Nb5Ga4 (P63/mcm): calculated and measured properties

### Lattice constant a
| source | value | notes |
|---|---|---|
| r2SCAN | 7.958 Å | calculated |
| lab | 7.963 Å | Ga4Ti5 type |
| lab | 7.962 Å | diffraction |

### Volume
| source | value | notes |
|---|---|---|
| r2SCAN | 16.57 Å³/atom | calculated |
| PBE | 16.8 Å³/atom | calculated |
| LDA | 15.85 Å³/atom | calculated |
| lab | 16.60 Å³/atom | diffraction |

### Lattice constant c
| source | value | notes |
|---|---|---|
| r2SCAN | 5.437 Å | calculated |
| lab | 5.411 Å | Ga4Ti5 type |